| crystal | space group | system | measured | functional | remark | result |
|---|---|---|---|---|---|---|
| MgZn6O7 | R3m | ε_biax = +2% in the (0001) plane | - | DFT (PBEsol) | - | hole eff. mass (directional harmonic avg.) 0.502 m0; total energy per atom referenced to zero strain 6.937 meV per atom; mean in-plane stress σ∥ (positive = tensile) 4.822 GPa |
| LiAlO2 | R3m | - | - | HSE06@PBE | - | calculated lowest direct band-gap energy E_dir 7.062 eV |
| ScAlO3 | R32 | -1.5% biaxial strain in the (10-10) plane | - | HSE06 hybrid DFT | doubtful: the step to a band edge, which was taken from another method's bands, may not hold here | calculated lowest direct band-gap energy E_dir 6.312 eV |
| CdZn5S5Se | P3m1 | +1% biaxial strain in the (11-20) plane | - | PBE+D3 | - | total energy per atom referenced to zero strain 1.620 meV per atom; mean in-plane stress σ∥ (positive = tensile) 1.147 GPa |
| BiBPAs | R3m | - | - | DFT (PBEsol) | without LO-TO splitting | ω_max(Γ) 581 cm-1 |
| Nb2SnO6 | P-3m1 | at 6 GPa | - | PBE0@PBE | - | calculated lowest direct band-gap energy E_dir 2.837 eV |
| Pb2SnTiO6 | R3m | - | - | HSE06 hybrid DFT | - | calculated lowest direct band-gap energy E_dir 4.154 eV |
| InB5N3Sb3 | C2 | - | - | HSE06@PBE | - | calculated lowest direct band-gap energy E_dir 1.028 eV |
| EuSrTi2O6 | I-42m | +1% biaxial strain in the (100) plane | - | DFT (PBEsol) | doubtful | density of states N(E) averaged over approximately EF ± 0.2 eV 0.594 states/eV per atom; spin polarization near EF 68.43 % |
| MnFeNi2 | Pmmm | - | - | MEAM (force field) | not the ground state; without LO-TO splitting | ω_max(Γ) 270 cm-1 |
| CoNiAl2 | P4/mmm | +2.4% biaxial strain in the (100) plane | - | LAK | - | density of states N(E) averaged over approximately EF ± 0.2 eV 0.525 states/eV per atom; average Fermi velocity 3.955 10⁵ m/s |
| ZrNb2MoN4 | P-3m1 | ε_biax = -1% in the (11-20) plane | - | DFT (PBEsol) | doubtful: the k-mesh, or the interpolation on it, may be too coarse | density of states N(E) averaged over approximately EF ± 0.2 eV 0.388 states/eV per atom |
| SrAl2HfO6 | P-3m1 | - | - | rSCAN | - | calculated Eg 3.15 eV |
| rock-salt KF | - | - | volume = 19.11 Å³/atom (diffraction) | r2SCAN meta-GGA | - | average volume per atom 18.8 Å³ per atom |
| Cu2AsBr | R3m | - | - | r2SCAN+rVV10 | doubtful: it includes the strain energy of another functional's geometry | E_form -0.08 eV per atom |
| Pb2ZrTiO6 | R3m | - | - | MACE-MPA-0 (machine-learned potential) | - | ΔE (vs. I4mm phase) -0.14 meV per atom |
| Sb2AlP2As | P3m1 | constrained to the In2AlP2As lattice | - | DFT (PBEsol) | - | density of states N(E) averaged over approximately EF ± 0.2 eV 0.381 states/eV per atom |
| Ga7P4Sb3 | Cm | Cm ordering, 48% unlike pairs | - | PET-OMAD-S+D3(BJ) (machine-learned potential) | - | E_rel (reference: Cm ordering, 52% unlike pairs) -1.838 meV per atom |
| MgH2 | Pnma | - | - | r2SCAN meta-GGA | without LO-TO splitting | ω_max(Γ) 1296 cm-1 |
| ordered ZnSe0.5S0.5 | P3m1 | - | - | DFT-LDA | - | effective mass of electrons 0.12 m0 |
| MnFe7B4 | Cmm2 | - | - | vdW-DF-cx | doubtful: it includes the strain energy of another functional's geometry | E_form -0.39 eV per atom |
| CuAlC2O6 | R-3 | ε_biax = -1.5% in the (0001) plane | - | MACE-MPA-0 (machine-learned potential) | without LO-TO splitting | ω_max(Γ) 1370 cm-1 |
| Cd6Hg2S3Se5 | R3m | - | - | PET-OMAD-S (machine-learned potential) | - | E_form -0.38 eV per atom |
| ordered Hf0.5Ti0.5O2 | P-421m | - | - | DFT (PBE) | - | average volume per atom 11.6 Å³ per atom |